Calculated properties

Ba2AsBr (R-3m) by DFT-HSE06 → calculated least direct gap 1.85 eV
ScHf3N4 (Pm-3m) by DFT-r2SCAN → shear modulus 184 GPa, Young's modulus 449 GPa
Pr4BiTe3 (I4/mmm) by Meep, on r2SCAN → wire-grid extinction ratio at 365 nm 16.7 dB, wire-grid transmittance at 365 nm 70 %
Ho3SnTe2 (C2/m) by DFT-r2SCAN → contrast of the reflectance between polarisations at 633 nm 1 points
Si2BAs (I-42d) by r2SCAN+rVV10 → shear modulus 96 GPa, Young's modulus 225 GPa
Fe8Si (I4/mmm) by DFT-r2SCAN → largest atomic moment 2.74 μB, magnetisation 2.28 T, size of the spin polarisation at Fermi level 38 %, lead of parallel spins over the best other order 216 meV per magnetic atom
SrLa8Co4 (I4/m) by DFT-r2SCAN → mean ε2 of the transitions between bands from 800 to 2500 nm 40.4, mean absorption of a small sphere in water from 700 to 1350 nm 5.3 μm² per μm³, mean absorption of a small sphere in water from 400 to 700 nm 16.6 μm² per μm³
smithsonite (ZnCO3) by r2SCAN+rVV10 → net magnetic moment 0.00 μB/atom
Cu2InAlS4 (I-4) by DFT-HSE06 → calculated band gap 2.11 eV
LaZn2PN4 (I-42m) by r2SCAN+rVV10 → volume 11.8 Å³/atom
Ga2BiP (I-42d) by r2SCAN+rVV10 → lattice thermal conductivity in its best direction at 300 K by the Boltzmann equation in r2SCAN 13.10 W/(m K), rise in the lattice thermal conductivity in r2SCAN with dispersion forces at 300 K with one isotope of each element 1.22 %
orthorhombic GeS2 (Fdd2) by r2SCAN+rVV10 → lowest optical vibration at Γ 37 cm⁻¹, highest vibration at Γ, with the longitudinal shift 442 cm⁻¹, mean frequency of the polar vibrations 186 cm⁻¹
Cu6FeO8 (Fm-3m) by r2SCAN+U → volume 12.4 Å³/atom
HfMn6Ga2Sn4 (P6/mmm) by DFT-r2SCAN → bulk modulus 82 GPa
Y2MoO6 (C2/c) by r2SCAN+U+rVV10 → density 5.42 g/cm³, energy above competing phases -67 meV/atom
TiWB (Cmcm), (150) surface by DFT-r2SCAN → surface energy 3.21 J/m2
Cu2InGaS4 (I-42m) by DFT-r2SCAN → lattice thermal conductivity along a at 300 K by the Boltzmann equation in r2SCAN 8.81 W/(m K), lattice thermal conductivity along b at 300 K by the Boltzmann equation in r2SCAN 8.81 W/(m K), lattice thermal conductivity along c at 300 K by the Boltzmann equation in r2SCAN 7.17 W/(m K), free path beyond which half of the heat is carried at 300 K by the Boltzmann equation in r2SCAN 157.4 nm, mean lattice thermal conductivity with one isotope of each element at 300 K by the Boltzmann equation in r2SCAN 8.30 W/(m K), share of the heat-carrying phonons' scattering that is by four-phonon collisions at 300 K by the Boltzmann equation in r2SCAN 16.5 %
ScIrAl (Pnma), spin-restricted by DFT-r2SCAN → calculated band gap 0.00 eV
MgHg4Se5 (I-4) by r2SCAN+rVV10 → bulk modulus 52 GPa
PdZrF6 (R-3) by DFT-r2SCAN → volume 15.4 Å³/atom
Al2CS (P-3m1), temperature: 300 by r2SCAN+rVV10 → lattice thermal conductivity in its best direction at 300 K by the Boltzmann equation in r2SCAN 109.04 W/(m K), mean lattice thermal conductivity with one isotope of each element at 300 K by the Boltzmann equation in r2SCAN 75.01 W/(m K), share of the heat-carrying phonons' scattering that is by four-phonon collisions at 300 K by the Boltzmann equation in r2SCAN 3.2 %, free path beyond which half of the heat is carried at 300 K by the Boltzmann equation in r2SCAN 348.9 nm, lattice thermal conductivity along a at 300 K by the Boltzmann equation in r2SCAN 109.04 W/(m K), lattice thermal conductivity along b at 300 K by the Boltzmann equation in r2SCAN 109.04 W/(m K)
Fe6Ga2B (Fm-3m), (111) surface by DFT-r2SCAN → surface energy 1.80 J/m2
spinel LiCrGeO4 (Imma), temperature: 300 by Boltzmann equation in PET-OMat, on a structure that the potential relaxed and DFT didn't (remark: without scattering by spins) → lattice thermal conductivity along b at 300 K by the Boltzmann equation in a learned potential 17.72 W/(m K), lattice thermal conductivity along c at 300 K by the Boltzmann equation in a learned potential 20.24 W/(m K)
B2 FeRh (Pm-3m) by DFT-r2SCAN → density 9.84 g/cm³, energy above competing phases -32 meV/atom, cohesive energy 5.29 eV/atom, states at Fermi level 0.86 per eV per atom
laurionite-type Pb(OH)I by DFT-r2SCAN → formation energy -1.05 eV/atom
Zn4B6O12Se (I-43m) by DFT-HSE06 → calculated band gap 6.19 eV; vs experiment: band gap = 4.42 eV (optical)
Nb4SiC2 (Cmcm), (001) face by DFT-r2SCAN → surface energy 2.47 J/m2
Ca5Ge3O11 (P-1) by DFT-r2SCAN → net magnetic moment 0.00 μB/atom
Hf6In2N (P-3m1), (0001) face by DFT-r2SCAN → work function 4.16 eV
η-Mn3N2 (I4/mmm) by DFT-r2SCAN → density 6.05 g/cm³, energy above competing phases -57 meV/atom, cohesive energy 4.44 eV/atom, states at Fermi level 0.28 per eV per atom
Ba4Co2O9 (P-3m1) by DFT-r2SCAN (remark: the magnetic order is undecided) → net magnetic moment 0.00 μB/atom
Zr32C31 (Pm-3m) by DFT-r2SCAN → width of the hyperbolic range of photon energy 0.00 eV, chroma C* 6, lightness L* 72.2, redness a* 0.00, yellowness b* 6, least plasma energy over polarisations 2.23 eV